V₂Rh₃ in Immm, #71, external pressure of 12 GPa; r²SCAN-L; cell volume per atom 13.2 Å3/atom
ZnP₂ in Pna2₁, #33; BEEF-vdW; cell volume per atom 20.4 Å3/atom; vs experiment: ZnP2 (P41212): volume = 19.99 Å³/atom (diffraction)
BaFCl in P6̄m2, #187; r²SCAN-L; cell volume per atom 24.4 Å3/atom; vs experiment: BaFCl (P4/nmm): volume = 23.25 Å³/atom (diffraction)
ZrInGa₂ in I4̄m2, #119; HSE; cell volume per atom 18.9 Å3/atom
Y3PS2 in Immm; MS1; cell volume per atom 21.9 Å3/atom
TaMoS₃Te in P3m1, #156; HSE06+D3(BJ); cell volume per atom 18.8 Å3/atom
KSnFI2 in P21/m, -3% biaxial strain in the (001) plane; rVV10; cell volume per atom 31.4 Å3/atom
MnPtCu₂ in I4/mmm, #139; HSE; cell volume per atom 13.7 Å3/atom
ScAgF₄ in P4/mmm, #123; BLYP; cell volume per atom 13.5 Å3/atom
Zn₂SSe in I4̄2d, #122, biaxially strained by +0.5% in the (110) plane; GGA-PBEsol; cell volume per atom 20.8 Å3/atom
Sc₂HfP₂ in Immm, #71; MACE-MPA-0 (machine-learned potential); cell volume per atom 20.1 Å3/atom
MgZn₃S₂Te₂ in Amm2, #38; GGA-PBEsol; cell volume per atom 24.3 Å3/atom
Pb3Si in Pmma; SevenNet-l3i5 (machine-learned potential) (remark: doubtful: it relaxed to a cell whose proportions differ from the given one's by over 8%); cell volume per atom 37.3 Å3/atom
K₂AuAs in Cmcm, #63; HSE; cell volume per atom 30.1 Å3/atom
hcp Ag in P6₃/mmc, #194, biaxially strained by +2% in the (112̄0) plane; PET-OMat-S (machine-learned potential); cell volume per atom 18.2 Å3/atom; vs experiment: unstrained Ag (P63/mmc): volume = 17.81 Å³/atom (diffraction)
CdMgS₂ in Pmn2₁, #31, uniaxial strain ∥ [001]: +2.4%; optB88-vdW; cell volume per atom 24.3 Å3/atom
BaPb₂Br₅Cl in Cm, #8; PET-OMat-S (machine-learned potential); cell volume per atom 37.8 Å3/atom
Mg₂Mn₂Ti in I4/mmm, #139; r²SCAN (remark: doubtful); cell volume per atom 17.9 Å3/atom
BaZnGe₃ in I4mm, #107; MACE-MPA-0 (machine-learned potential); cell volume per atom 23.3 Å3/atom
Rh₂IrCu₃ in Amm2, #38; r²SCAN+SOC; cell volume per atom 12.9 Å3/atom
Cd₃ZnS₄ in P3m1, #156; DFT-LDA; cell volume per atom 22.9 Å3/atom
Sn₃Si₇ in I4̄m2, #119; GGA-PBEsol; cell volume per atom 23.8 Å3/atom
Cs2PdH2 in I4/mmm; HSE; cell volume per atom 27.9 Å3/atom
La₃ZnIn₂ in P4/mmm, #123, biaxially strained by +0.75% in the (001) plane; r²SCAN; cell volume per atom 29.6 Å3/atom